compound  space group  system  functional  remark  result  lab value
Cl6 Na2 Pu1  C2/m  -  PBEsol+U+D4  -  maximum site-projected spin moment 4.006 μB  -
Ag1 Mn1 S4 Ti1  Imma  -  HSE06  -  maximum site-projected spin moment 3.985 μB  -
O2 Pu2 S1  P-3m1  -  HSE06  -  maximum site-projected spin moment 4.954 μB  -
α-MnSO4  -  (001) biaxial strain, ε = -2.4%  HSEsol  -  maximum site-projected spin moment 4.625 μB  MnSO4 (Cmcm): ordered moment = 4.8 μB (for Mn, at 4.2 K, by neutron diffraction, on a polycrystal)
Bi1 Cu3 O4  P63/mmc  -  HSE06+D3(BJ)  -  maximum site-projected spin moment 0.499 μB  -
C1 Co6 W6  Fd-3m  -  PBE  -  maximum site-projected spin moment 0.270 μB  -
Ba1 Fe1 O6 Sb1 Sr1  F-43m  -  r²SCAN  -  maximum site-projected spin moment 4.116 μB  -
C8H12Cl4N4O2V2  P-1  at 1 GPa  LDA+U  -  maximum site-projected spin moment 1.009 μB  -
Mn1 Pt2 Se6  C2/m  in the ferromagnetic phase  r2SCAN+rVV10  -  maximum site-projected spin moment 3.391 μB  -
Be1 Mn1 S4 Zn2  I-42m  constrained to the MgBeZn2S4 lattice  optB86b-vdW  -  maximum site-projected spin moment 4.210 μB  -
LiCoF4  Cmmm  -  r²SCAN  not the ground state  maximum site-projected spin moment 3.065 μB  LiCoF4 (P21/c): ordered moment = 3.62 μB (for Co, 2 K, neutron powder diffraction)
Cr1 Na1 S2  P-3m1  constrained to the NaCrSe2 lattice  PBEsol+U+SOC  -  maximum site-projected spin moment 3.336 μB; max. abs. orbital moment on a single atom 0.026 μB  unstrained Cr1 Na1 S2 (O3-type layered, rhombohedral, R-3m): ordered moment = 3 μB (for Cr, quoted experimental value)
Mn1 Pd4 Sc5  P4/mmm  ferromagnetic (001) sheets with alternating magnetization  PBEsol  doubtful  maximum site-projected spin moment 1.432 μB; total energy relative to the ferromagnetically initialized calculation -6.48 meV per Mn atom  -
Ni1 O3 Ti1  R-3  ordering with R-3 symmetry, 62% of pairs unlike  PBEsol  not the ground state  maximum site-projected spin moment 1.489 μB; energy difference ΔE with respect to the R-3 arrangement having 25% dissimilar-atom pairs 46.90 meV/atom  Ni1 O3 Ti1 (ilmenite, R-3): ordered moment = 2.25 μB (for Ni)
C14H24N2NiO15P4  C2/c  (001) biaxial strain, ε = +2%  SCAN+rVV10  -  maximum site-projected spin moment 1.683 μB  -
Br1 Cs2 F6 Fe1  I4/mmm  in the ferromagnetic phase  HSE06  -  maximum site-projected spin moment 4.317 μB  -